formula & symmetry & case & measured & theory & remark & volume [Å³/atom] \\
\hline
aleksite (PbBi2S2Te2) & - & - & - & rVV10 & - & 31.3 \\
Ta2NbCN2 & Imm2 & -1% biaxial strain in the (001) plane & - & PET-OMat-S (machine-learned potential) & - & 11.7 \\
Ta5TiC6 & C2/m & +1.5% biaxial strain in the (001) plane & - & PET-MAD-S 1.6 (machine-learned potential) & - & 11.1 \\
Pb2ZrSnO6 & P4/mmm & - & - & MACE-MPA-0 (machine-learned potential) & - & 14.4 \\
LiMg & P-6m2 & under biaxial strain of +1.5% in the (10-10) plane & - & r2SCAN & - & 21.7 \\
ZrTi7N4 & Cm & under biaxial strain of +1% in the (001) plane & - & GFN1-xTB (tight binding) & doubtful: it relaxed to a cell whose proportions differ from the given one's by over 8% & 12.4 \\
BaSnO2S & P4/mmm & - & - & PBEsol & - & 17.7 \\
TiS2 & P-3m1 & uniaxial [11-20] strain of +1.5% & unstrained TiS2 (P-3m1): volume 19.14 Å³/atom (diffraction) & GFN1-xTB (tight binding) & doubtful: it relaxed to a cell whose proportions differ from the given one's by over 8% & 17.5 \\
Ti4S7Se & Pm & - & - & PBE+D3(BJ) & - & 18.8 \\
galena (PbS) & Fm-3m & - & volume 26.06 Å³/atom (250 K, diffraction) & revTPSS & - & 26.3 \\
LuFe6Ge3Si3 & P-6m2 & without spin polarization & - & PBEsol & - & 12.6 \\
InGa3O6 & R3 & - & - & PBEsol & - & 10.4 \\
MnCo3PbSn3 & R3 & - & - & PBEsol & - & 16.0 \\
Ru2IrNiSi8 & P2/m & - & - & PET-OMat-S (machine-learned potential) & - & 14.9 \\
Na3Li3P2 & Pmmm & - & - & MACE-MPA-0 (machine-learned potential) & - & 25.4 \\
In2NP & P3m1 & - & - & LDA & - & 19.6 \\
TiO2-II & Pbcn & - & TiO2 (P42/mnm): volume 10.41 Å³/atom (diffraction) & AM05 & - & 10.2 \\
Nb2Se3 & P21/m & uniaxial [100] strain of +1.2% & unstrained Nb2Se3 (P21/m): volume 20.02 Å³/atom (diffraction) & PET-OMAD-S (machine-learned potential) & - & 19.7 \\
ZrPtNi2Si4 & Pm & - & - & SevenNet-l3i5 (machine-learned potential) & doubtful: it relaxed to a cell whose proportions differ from the given one's by over 8% & 14.4 \\
CsCl-type AlPd & - & uniaxial [110] strain of +0.8% & - & PBE & - & 14.7 \\
CdPSe3 & R-3 & +2% biaxial strain in the (0001) plane & - & PET-OMAD-S+D3(BJ) (machine-learned potential) & - & 22.9 \\
Zr6CoZn & Pm-3 & - & - & SevenNet-0 (machine-learned potential) & - & 20.2 \\
Ga2Se2Te & R3m & - & Ga2Se2Te (I41md): volume 28.26 Å³/atom (diffraction) & rev-vdW-DF2 & - & 23.7 \\
ZrGeSi2O8 & P2/m & under biaxial strain of +2% in the (100) plane & - & rigid-ion Morse (force field) & - & 9.9 \\
Cu2Bi2AsNCl2 & R3m & at 1.5 gigapascals & - & LDA & - & 18.5 \\
LiGaO2 & P4/mmm & uniaxial [001] strain of -1.6% & unstrained LiGaO2 (Pna21): volume 10.75 Å³/atom (diffraction) & SevenNet-l3i5+D3(BJ) (machine-learned potential) & - & 8.3 \\
hcp Hf & - & - & volume 22.35 Å³/atom (diffraction) & LDA & - & 20.9 \\
InMo3 & Fm-3m & - & - & PBEsol & - & 16.4 \\
LaRbO2 & R-3m & at 10 GPa & LaRbO2 (R-3m) at ambient pressure: volume 19.82 Å³/atom (diffraction) & PBEsol & - & 20.0 \\
tetragonal PbTiO3 & P4mm & under biaxial strain of +1.5% in the (001) plane & unstrained PbTiO3 (P4mm): volume 12.62 Å³/atom (298 K, diffraction) & PBEsol & - & 12.6 \\
In3GaTe2Se2 & F222 & at 1.5 gigapascals & - & PBEsol & - & 26.1 \\
GaScN2 & P3m1 & - & - & MACE-MPA-0 (machine-learned potential) & - & 13.1 \\